- triclinic C19H11N3 (P-1): r²SCAN+SOC valence spin splitting 0.00 meV, valence spin splitting coefficient α 0.00 eV Å, conduction spin splitting 0.00 meV, conduction spin splitting coefficient α 0.00 eV Å
- trigonal Cs2Sn2Ge2O7 (P-3m1): r2SCAN meta-GGA mean electron effective mass 0.66 m_e
- trigonal FeNiGa (P3m1): r2SCAN meta-GGA volume 11.9 Å³/atom
- cubic MoSeI (F-43m): r2SCAN meta-GGA mean Bader charge (Mo) 0.96 e, mean Bader charge (Se) -0.56 e, mean Bader charge (I) -0.40 e
- orthorhombic Nb3Ru4Sn (Pmma): r2SCAN meta-GGA calculated band gap with spin-orbit coupling 0.00 eV
- monoclinic Na2CuF4 (P21/c): r²SCAN+U volume 12.0 Å³/atom; vs observed: volume 12.26 Å³/atom (diffraction)
- NaEuW2O8 (I-4): r2SCAN meta-GGA effective density of valence states at 300 K 1.9e+20 per cm³, distance to the next valence band of its spin 0.00 eV, distance to the valence top of the other spin 0.12 eV
- TiPtSi (F-43m): r2SCAN meta-GGA mean electron effective mass 0.59 m_e
- monoclinic Rb2PaI4Br2 (C2/m): r²SCAN+rVV10 electrons per atom (filled shells, Rb 4p) 6.0, band centre from the valence band top (filled shells, Rb 4p) -11.62 eV, electrons per atom (filled shells, Pa 6d) 2.4, electrons per atom (filled shells, Pa 5f) 1.9, band centre from the valence band top (filled shells, Pa 5f) -1.07 eV, electrons per atom (filled shells, I 5p) 5.3
- orthorhombic Rb2H(BH4) (Imm2): r2SCAN meta-GGA energy above hull 42 meV/atom, cohesive energy 2.78 eV/atom, density 2.41 g/cm³
- tetragonal K3Zn2MnF9 (P4/mmm): HSE06 hybrid DFT calculated least direct gap 4.42 eV
- Li3Au4Al (I4/mmm): r2SCAN meta-GGA interband ε2 (3 eV) 5.0, interband ε2 (5 eV) 3.1